Calculated properties

Compound & Space group & Case & Functional & Remark & Theoretical band gap [eV] & expt. \\
\hline
Ru4LaSb12 & No. 204 & +1.5% uniaxial strain along [001], other dimensions held & GGA-PBEsol & - & 0.0 & unstrained Ru4LaSb12 (filled skutterudite, Im-3): band gap 0 eV (a metal, no gap) \\
NaAcPb2S4 & Cccm & - & HSE & - & 2.1 & - \\
YScGaN3 & Imm2 & - & LDA (VWN) & - & 0.8 & - \\
Mg2Ge2Sb3P & No. 5 & - & HSE & - & 1.2 & - \\
Ga5IrZr & No. 123 & -1% biaxial strain in the (001) plane & GGA-PBEsol & - & 0.0 & - \\
CN6O & No. 62 & at 2 GPa & HSE06+D3(BJ) & - & 4.7 & - \\
C4H6N2O2Ge & Pmmn & - & DD-r²SCANH & - & 8.9 & - \\
GaYI2Cl2 & No. 2 & -2% biaxial strain in the (001) plane & HSE & - & 2.4 & - \\
TiMnTe4 & C2/m & +0.8% biaxial strain in the (100) plane & PBEsol+DMFT & - & 0.0 & - \\
AgInTeSe & P1 & P1 order with 58% unlike pairs & r²SCAN & - & 0.4 & - \\
InPbCsCl6 & No. 149 & - & DSH & - & 6.4 & - \\
Ni2FeTe4 & No. 12 & -0.5% biaxial strain in the (100) plane & GGA-PBEsol & - & 0.0 & - \\
tetradymite-type Sb2SeTe2 & No. 166 & - & HSE06+D3 & - & 0.3 & band gap 0.34 eV (296 K, optical transmission) \\
ZrS2 & P63mc & - & DFT-LDA & - & 0.7 & ZrS2 (phase not stated): band gap 1.68 eV (single crystal, 298 K, indirect, E perpendicular to c, optical transmission) \\
δ-AuSn & P63/mmc & -2% biaxial strain in the (0001) plane & HSEsol & - & 0.0 & unstrained AuSn (B8_1, P63/mmc): band gap 0 eV (a metal, no gap) \\
MoPt2Se5Te & Cm & +1.5% uniaxial strain along [010] & DFT-LDA & doubtful: the gap is so narrow that the bands may be crossed or inverted & 0.0 & - \\
Si7GeSn6 & No. 44 & at 4 GPa & GGA-PBEsol & - & 0.0 & - \\
GaHgCl4 & No. 2 & +2.4% uniaxial strain along [100], other dimensions held & DD-PBE0 & - & 5.1 & - \\
In3Ga4P6As & R3m & - & evGW0@r²SCAN & - & 1.7 & - \\
TaW3SSe7 & P3m1 & -1.5% uniaxial strain along [11-20] & GFN1-xTB (tight binding) & - & 0.0 & - \\
TlHgRbCl6 & No. 149 & on the lattice of CsHgTlCl6 & HSE12s & - & 3.5 & - \\
Pb3CaGe2O8 & No. 5 & +0.5% uniaxial strain along [010] & r²SCAN & - & 3.3 & - \\
Pt5Rh2 & No. 12 & - & MS-PBEl & - & 0.0 & - \\
SbO2IF8 & No. 14 & at 8 GPa & r²SCAN+D3(BJ) & - & 3.4 & - \\
AlGa2BiN4 & No. 82 & - & HSE & - & 1.0 & - \\
Ti2MoNi & P4/mmm & on the lattice of Ti2MoPd & revTPSS & - & 0.0 & - \\
Zr2RuN & No. 71 & - & GGA-PBEsol & - & 0.0 & - \\
Mo14NbCu & No. 65 & at 8 GPa & WC & - & 0.0 & - \\
CoIrLu2 & No. 123 & at 10 GPa & MS-PBEl & - & 0.0 & - \\
Al5In2P5N2 & No. 160 & - & HSE & - & 0.0 & - \\
NaCl-type cobalt mononitride & - & - & DFT-LDA & - & 0.0 & - \\
Sn2ZnPbSeS3 & No. 8 & - & GGA-PBEsol & - & 0.0 & - \\